DFT results

compound  space group  system  method  remark  result  lab value
beta-ZrSi  Cmcm  Hf substituting for Zr, 1 in 12  optB88-vdW  doubtful: it includes the strain energy of another functional's geometry  energy of substitution 0.3 eV  -
rhombohedral Al4C3  -  iridium on the aluminum site (4-fold site), on 1 of 36 sublattice sites  DD-RSH-CAM  -  calculated largest energy gap near the Fermi level 1.686 eV; calculated electronic gap between occupied and empty levels 1.686 eV  undoped Al4C3 (R-3m): band gap 2.3 eV (single crystal, optical absorption)
SrAuSi  P-3m1, No. 164  barium on the strontium site, on 1 of 18 sublattice sites  LDA  -  average DOS within approximately ±0.4 eV of the Fermi level 0.634 states/eV per atom  -
Cs2Rb2OAt2  I4/mmm, No. 139  (100) face, thickness t = 14.2 Å  r2SCAN+D4  -  electron affinity (EA) 1.5 eV  -
RuSn2  I4/mcm  -  GGA-PBEsol  -  average DOS within approximately ±0.4 eV of the Fermi level 0.673 states/eV per atom; modulus of rigidity (Hill average) 69.67 GPa; Hill-averaged Young's modulus 178.6 GPa; elastic constant C11 235.8 GPa; elastic constant C12 89.10 GPa; elastic constant C13 89.22 GPa  -
TaNb2C3  P4/nmm, No. 129  (100) face, thickness t = 7.9 Å  r2SCAN+SOC  doubtful  average DOS within approximately ±0.2 eV of the Fermi level 0.377 states/eV per atom  -
RbK2NbO4  I-42m, No. 121  (100) face, thickness t = 11.8 Å  HISS  -  electron affinity (EA) 1.4 eV  -
CdZnSeTe  Pmn2_1, No. 31  gallium on the zinc site, on 1 of 8 sublattice sites  r²SCAN  -  energy of substitution 1.3 eV  -
Zr4Te3Se  Pm  -  GGA-PBEsol  -  polycrystalline shear wave velocity 2.571 km s⁻¹; Debye temperature derived from elastic moduli 301.3 K  -
PtSeTe  P2_1/m, No. 11  -  AM05  -  average DOS within approximately ±0.2 eV of the Fermi level 0.345 states/eV per atom  -
Sc2Co3Si  P63/mmc  (10-10) surface, 8.6 Å film  HSE  -  calculated VBM–CBM gap 0.0 eV  -
LiInI4O12  P-1, No. 2  -  HSE06+D3  -  calculated direct gap Eg,dir 4.818 eV  band gap 4.27 eV (optical diffuse reflectance)
CuIn2Sn2  C2/c, No. 15  neutral tin interstitial, 30-site supercell, all Δμ = 0 relative to the elemental phases  r²SCAN  doubtful: it includes the strain energy of another functional's geometry  defect formation enthalpy ΔHf 1.4 eV  -
Mo4C3Si  Pmm2, No. 25  gallium on the silicon site, on 1 of 4 sublattice sites  r2SCAN+SOC  doubtful: it includes the strain energy of another functional's geometry  energy of substitution 1.5 eV  -
Ca2PdAu  Fm-3m, No. 225  (110) face, thickness t = 10.0 Å  r2SCAN+SOC  -  work function φ 2.8 eV  -
Zr4IrGa  I422, No. 97  (100) face, thickness t = 9.9 Å  HSE  -  calculated VBM–CBM gap 0.0 eV  -
YSc3In2N6  Pm, No. 6  tin on the indium site (site 2 of 2), on 1 of 4 sublattice sites  r²SCAN  -  lattice parameter a 5.619 Å; unit-cell edge length b 3.269 Å; c 8.015 Å; mean dopant–neighbour distance over the 6 closest atoms 2.249 Å; lattice volume change on a per-atom basis -0.539 %  -
VNi2Zn  Cmmm, No. 65  -  PET-OMat-S (machine-learned potential)  -  elastic constant C44 107.9 GPa; Poisson's ratio (Voigt–Reuss–Hill average) 0.305; longitudinal wave velocity of the polycrystalline aggregate 5.763 km s⁻¹; polycrystalline shear wave velocity 3.054 km s⁻¹; Debye temperature derived from elastic moduli 444.4 K  -
ZrTiPd  P4/mmm, No. 123  (110) face, thickness t = 9.0 Å  r2SCAN+D3(BJ)-ATM  -  work function φ 3.8 eV  -
MgRh2Al  P4/mmm, No. 123  (110) face, thickness t = 4.2 Å  SCAN+rVV10  -  calculated VBM–CBM gap 0.0 eV  -
NbTi2Si2C5  P3m1, No. 156  neutral vacant carbon site (next to 3 Nb and 1 Si), 30-site supercell, all Δμ = 0 relative to the elemental phases  GGA-PBEsol  -  defect formation enthalpy ΔHf 0.6 eV  -
Li2BaMg2Si2  R-3m  -  HSE  doubtful: it includes the strain energy of another functional's geometry  formation energy -0.4 eV/atom  -
Ta2MoAl8Ni  P3m1  -  EAM (force field)  -  average volume per atom 16 Å^3/atom  -
Sn2S3Se  C2/m, No. 12  2D sheet, 1 ML  rev-vdW-DF2  -  cleavage energy 0.3 J m-2  -
RhNiAl2  P4/mmm  -  r²SCAN  doubtful: the average over energy may be far from the value at the Fermi level itself, and can even change the other way  average DOS within approximately ±0.4 eV of the Fermi level 0.469 states/eV per atom  -
Mo2C  Pbcn, No. 60  silicon on the carbon site, Si doping level: 25%  MS2  -  average DOS within approximately ±0.4 eV of the Fermi level 0.625 states/eV per atom  -
Mg2PtAl  P6_3/mmc, No. 194  (11-20) face, thickness t = 10.9 Å  PET-OMAD-S (machine-learned potential)  -  surface energy γ 1.2 J m-2  -
InAuCuBi  P3m1  neutral In vacancy, 36-atom cell  GGA-PBEsol  -  average DOS within approximately ±0.4 eV of the Fermi level 0.378 states/eV per atom  -
Nb5Ru  C2/m, No. 12  scandium on the niobium site (site 1 of 3), on 1 of 20 sublattice sites  GGA-PBEsol  -  lattice parameter a 4.534 Å; unit-cell edge length b 13.82 Å; c 3.215 Å; mean dopant–neighbour distance over the 8 closest atoms 2.828 Å; lattice volume change on a per-atom basis 0.495 %  -
Sr4SiGe3F4  Pm, No. 6  -  PET-MAD-S 1.6+D3(BJ) (machine-learned potential)  -  bulk modulus 63 GPa  -
Rb2PoCl6  I4/m, No. 87  (101) face, thickness t = 6.0 Å  r²SCAN  -  VBM depth below vacuum 7.0 eV  -
InAl5As5Sb  Cm, No. 8  -  HLE17  -  calculated largest energy gap near the Fermi level 1.252 eV; calculated electronic gap between occupied and empty levels 1.252 eV  -